In experiments on C4H7I2NS2 (Cc), a = 16.121, b = 5.95, c = 13.105 Å (293 K, X-ray diffraction, on the paper's own axes). Within DFT-r2SCAN, C4H7I2NS2 [Cc, no. 9] (remark: doubtful: two programs disagree under PBEsol) is found to have a lattice constant c of 12.93 Å. Within DFT-HSE06, As2Ba3Be3H3P [R3, no. 146] ((10-10) plane strained biaxially by +2.4%) is found to have a lattice constant c of 15.29 Å, a density of 4.645 g/cm³, a mean distance to the nearest neighbour of 1.946 Å, a shortest distance from H to its first shell of neighbours of 1.463 Å, a longest distance from H to its first shell of neighbours of 1.464 Å and a strain normal to the (10-10) plane of -1.084 %.